DFT results

Formula  Symmetry  System  Functional  Volume per atom [Å^3/atom]  experiment
MgBi  P-6m2  +2% biaxial strain in the (0001) plane  DFT (PBEsol)  26.9  -
TaNbO₅  Pm  (001) biaxial strain, ε = +1.2%  PET-OMAD-S (machine-learned potential)  14.0  -
half-Heusler YPtBi  -  -0.8% strain applied along the [001] axis  DFT (PBEsol)  24.4  -
PbGe₂SiO₈  C2  -  DFT (PBEsol)  14.9  -
nevskite (BiSe)  P-3m1  -0.8% biaxial strain in the (0001) plane  PBE+D3(BJ)  28.8  unstrained BiSe (Fm-3m): volume 26.87 Å³/atom (diffraction)
TaS₂  R3̄m  -  DFT-LDA  18.5  TaS2 (Fmm2): volume 35.06 Å³/atom (diffraction)
GeSi₇C₇Sn  P3m1  -1% strain applied along the [0001] axis  DFT-LDA  11.8  -
Ge₂SSe  R3̄m  at p = 0.5 GPa  DFT (PBE)  21.1  -
Y₂O₂Se  I4/mmm  -  DFT-LDA  16.7  -
HfN  F-43m  +2.4% biaxial strain in the (001) plane  PW91  15.1  unstrained HfN (Fm-3m): volume 11.53 Å³/atom (diffraction)
ScHfFe₄  F4̄3m  (110) biaxial strain, ε = +1.5%  PET-OMat-S (machine-learned potential)  14.3  -
Ta₂WAl₉  Fmmm  -  MACE-MPA-0 (machine-learned potential)  15.0  -